Band gap: calculated and measured

wakefieldite (CeVO4). Calculations give 0.00 eV with revTPSS, 2.95 eV with PBE0, 0.00 eV with r2SCAN, 2.04 eV with HSE06, 0.00 eV with LDA, 0.00 eV with PBE, 0.00 eV with PBEsol and 0.00 eV with SCAN. In the lab it is 1.8 eV (powder, diffuse reflectance).

Ca3Al2Ge3O12 (Ia-3d). Calculations give 4.51 eV with r2SCAN, 5.53 eV with r2SCANh, 5.68 eV with HSE06, 3.69 eV with PBEsol, 7.38 eV with DD-r2SCANH with spin-orbit coupling and 6.82 eV with G0W0 with spin-orbit coupling. Measurements give 6.0 eV (optical gap, garnet, approximate, absorption edge near 210 nm, diffuse reflectance).

KSr(CO3)F (P-6m2). Calculations give 4.10 eV with PBE, 4.21 eV with WC, 4.72 eV with r2SCAN, 6.62 eV with PBE0@PBE, 4.18 eV with PBEsol, 6.75 eV with GW (G₀W₀@PBE), 4.07 eV with LDA and 7.57 eV with GW (G₀W₀@r2SCAN). In the lab it is 6.36 eV (optical gap, single crystal, UV transmission cut-off wavelength).

A15 V3Pt. Calculations give 0.00 eV with PBEsol, 0.00 eV with LDA, 0.00 eV with HSE12, 0.00 eV with r2SCAN, 0.00 eV with r2SCAN+SOC, 0.00 eV with HSE06, 0.00 eV with MS-PBEl and 0.00 eV with PBE. Experiment gives 0 eV (a metal, no gap).